Simulation summary

## Heusler SnFe2Ti, -1% (001) biaxial strain
LAK results
theoretical bandgap energy: 0.70 eV

## gallium antimonide
LDA results
remark: doubtful: the gap is so narrow that the bands may be crossed or inverted
theoretical bandgap energy: 0.13 eV
experimental value: band gap 0.7 eV (sphalerite)

## trigonal AuAsPF in P3m1
optB88-vdW results
theoretical bandgap energy: 0.00 eV

## MgZn3O4 in P3m1, +1% biaxial strain in the (0001) plane, other dimensions held
HSE06@PBE results
theoretical bandgap energy: 2.83 eV
experimental value: Mg0.25Zn0.75O (alloy, wurtzite, P63mc): band gap 3.8 eV (film, 300 K, optical absorption)

## trigonal MgPbSSe in P3m1
HSE06@PBE results
theoretical bandgap energy: 0.54 eV

## trigonal HgCdSSe in P3m1
LDA results
theoretical bandgap energy: 0.00 eV

## rhombohedral PbSiS3 in R3c, +1% axial strain in the [0001] direction
HSE06 results
theoretical bandgap energy: 2.14 eV

## Pb4GeSeTe4 in R3m, -1.6% biaxial strain in the (0001) plane
PBEsol results
theoretical bandgap energy: 0.17 eV

## MgZn3S4 in Pm, -1.2% uniaxial strain along [010]
GLLB-SC results
theoretical bandgap energy: 4.04 eV
experimental value: Zn0.75Mg0.25S (alloy, P63mc): band gap 3.95 eV (film, 300 K, optical transmission)

## monoclinic SnPt3Nb3GeSi2 in Pm
PBEsol results
theoretical bandgap energy: 0.00 eV

## InAlN2 in P3m1, +0.75% biaxial strain in the (0001) plane
GW (G0W0 from PBE) results
theoretical bandgap energy: 2.06 eV
experimental value: Al0.5In0.5N (alloy, wurtzite, P63mc): optical gap 2.56 eV (film, sputtered on sapphire, degenerate n-type 10^20-10^21 cm-3, Burstein-Moss shifted)

## cristobalite-type boron phosphate, -1.5% strain along [110], no Poisson relaxation
r²SCAN results
theoretical bandgap energy: 8.32 eV

## trigonal Al3P2As in P3m1, +2.4% (0001) biaxial strain
GW (G0W0 from PBE) results
theoretical bandgap energy: 2.04 eV

## rhombohedral CuLaO2 in R-3m, lattice parameters set to YCuO2 values
HSE06 results
theoretical bandgap energy: 4.00 eV

## LiCaGa in P-6m2
LDA results
theoretical bandgap energy: 0.00 eV

## YGaAl6N8 in C2/m
PBEsol results
theoretical bandgap energy: 2.67 eV